Calculated properties

LDA predicts that PtPdNi2Ge4 in Pm has a density of states within about 0.2 eV of the Fermi level of 0.351 states/eV per atom.

SCAN gives PtTe in P42/mmc, no. 131 a density of states within about 0.2 eV of the Fermi level of 0.087 states/eV per atom.

r2SCAN gives Cd2AsF in P-6m2, no. 187 a density of states within about 0.2 eV of the Fermi level of 0.094 states/eV per atom.

PBE gives HfTa3Si4 in Pm, no. 6 a density of states within about 0.2 eV of the Fermi level of 0.500 states/eV per atom.

PBEsol gives YC2 in I4/mmm a density of states within about 0.2 eV of the Fermi level of 0.394 states/eV per atom and a mean Fermi velocity of 5.944 10⁵ m/s.

revPBE predicts that WMoRuB2 in Cmmm, no. 65 has a density of states within about 0.2 eV of the Fermi level of 0.738 states/eV per atom.

rVV10 gives AlBCTe in P3m1, no. 156 a density of states within about 0.2 eV of the Fermi level of 0.284 states/eV per atom and a mean Fermi velocity of 9.102 10⁵ m/s.

PBE predicts that ZrCd in P4/nmm, no. 129 has a density of states within about 0.2 eV of the Fermi level of 0.702 states/eV per atom and a mean Fermi velocity of 3.737 10⁵ m/s.

PBE predicts that Ge2Ga2Te5 in P-3m1 has a density of states within about 0.2 eV of the Fermi level of 0.366 states/eV per atom.

PBE predicts that MoGeSi in I4mm, no. 107 (uniaxial ε_[001] = +1.5%, ε⊥ = 0) has a density of states within about 0.2 eV of the Fermi level of 0.150 states/eV per atom, a mean Fermi velocity of 4.065 10⁵ m/s, an energy relative to the unstrained cell of 3.711 meV/atom and a uniaxial stress, positive in tension of 5.051 GPa.

PBEsol predicts that Au in I4/mmm, no. 139 has a density of states within about 0.2 eV of the Fermi level of 0.286 states/eV per atom, a mean Fermi velocity of 13.64 10⁵ m/s, an elastic constant C11 of 157.0 GPa, an elastic constant C12 of 164.3 GPa, an elastic constant C13 of 161.7 GPa and an elastic constant C33 of 234.9 GPa.

Experimentally, Ir (Fm-3m) has a melting point of 2716 K (secondary reference point). r2SCAN predicts that fcc Ir has a density of states within about 0.2 eV of the Fermi level of 0.904 states/eV per atom, a mean Fermi velocity of 7.981 10⁵ m/s and a melting point of 2362 K.

PBE predicts that VN in F-43m has a density of states within about 0.2 eV of the Fermi level of 1.053 states/eV per atom and a mean Fermi velocity of 2.384 10⁵ m/s.

PBEsol predicts that B2 YZn in Pm-3m, no. 221 (+1% (111) biaxial strain) has a density of states within about 0.2 eV of the Fermi level of 1.154 states/eV per atom, a mean Fermi velocity of 2.895 10⁵ m/s, an energy relative to the unstrained cell of 1.704 meV/atom and a mean in-plane stress, positive in tension of 1.383 GPa.

PBE gives ordered NbAs0.5P0.5 in Imm2, no. 44 ([010] axis strained uniaxially by -1.5%) (remark: doubtful) a density of states within about 0.2 eV of the Fermi level of 0.172 states/eV per atom.

PBEsol gives a 2D sheet of HfSe2 (same cell size and shape as TiSe2) a density of states within about 0.2 eV of the Fermi level of 0.267 states/eV per atom.

PBE predicts that HfSc3N4 in Pm-3m (+3% uniaxial strain along [001], other dimensions held) has a density of states within about 0.2 eV of the Fermi level of 0.152 states/eV per atom, an energy relative to the unstrained cell of 12.32 meV/atom and a uniaxial stress, positive in tension of 10.82 GPa.

PBEsol gives osbornite (TiN) a density of states within about 0.2 eV of the Fermi level of 0.401 states/eV per atom and a mean Fermi velocity of 7.371 10⁵ m/s.

PBE+D3(BJ) gives rock-salt InN in Fm-3m, no. 225 a density of states within about 0.2 eV of the Fermi level of 0.010 states/eV per atom, a shear modulus (Hill average) of 103.2 GPa, a Young's modulus (Hill average) of 257.7 GPa, an energy relative to the wurtzite structure of 153.8 meV/atom, a Poisson's ratio (Hill average) of 0.248 and a longitudinal speed of sound in a polycrystal of 6.059 km/s.

LDA gives BaVS3 in P63/mmc a density of states within about 0.2 eV of the Fermi level of 0.735 states/eV per atom, a spin polarisation near the Fermi level of 74.57 % and a largest spin moment on one atom of 0.413 μB.

PBEsol gives MoZrN2 in P63/mmc, no. 194 (same cell size and shape as MoRuN2) (remark: doubtful) a density of states within about 0.2 eV of the Fermi level of 0.304 states/eV per atom.

r²SCAN+SOC predicts that HfZr in P-6m2 (at 4.5 GPa) has a density of states within about 0.2 eV of the Fermi level of 0.739 states/eV per atom and a mean Fermi velocity of 3.560 10⁵ m/s.

LDA gives Ga2SSe2 in P3m1, no. 156 (under 3 GPa) a density of states within about 0.2 eV of the Fermi level of 0.302 states/eV per atom.

PBEsol predicts that HfAuGa in P-6m2 (+3% biaxial strain in the (0001) plane) has a density of states within about 0.2 eV of the Fermi level of 0.471 states/eV per atom.

PBEsol predicts that AlMoCo2 in Cmmm, no. 65 has a density of states within about 0.2 eV of the Fermi level of 0.769 states/eV per atom and a mean Fermi velocity of 2.822 10⁵ m/s.

PBEsol predicts that B2 TiRu (+0.8% (110) biaxial strain) has a density of states within about 0.2 eV of the Fermi level of 0.268 states/eV per atom, a mean Fermi velocity of 6.559 10⁵ m/s, an energy relative to the unstrained cell of 2.133 meV/atom and a mean in-plane stress, positive in tension of 2.955 GPa.

PBEsol gives SbAs in R3m (+3% shear strain between [11-20] and [0001]) a density of states within about 0.2 eV of the Fermi level of 0.080 states/eV per atom, an energy relative to the unstrained cell of 3.306 meV/atom and a shear stress of 1.406 GPa.

RPBE gives Cd7Ge in P4/mmm, no. 123 (same cell size and shape as Cd7Sn) (remark: doubtful) a density of states within about 0.2 eV of the Fermi level of 0.415 states/eV per atom.

r2SCAN predicts that Au2SiP2 in Cmcm, no. 63 (remark: doubtful) has a density of states within about 0.2 eV of the Fermi level of 0.285 states/eV per atom.

WC predicts that Ag3Cu3Sn2 in Pm, no. 6 has a density of states within about 0.2 eV of the Fermi level of 0.260 states/eV per atom.

vdW-DF-C09 gives NiCu in Cmmm (remark: doubtful: the k-mesh, or the interpolation on it, may be too coarse) a density of states within about 0.2 eV of the Fermi level of 0.876 states/eV per atom and a mean Fermi velocity of 3.286 10⁵ m/s.

PBEsol gives WMoN2 in P-3m1 a density of states within about 0.2 eV of the Fermi level of 0.434 states/eV per atom and a mean Fermi velocity of 7.435 10⁵ m/s.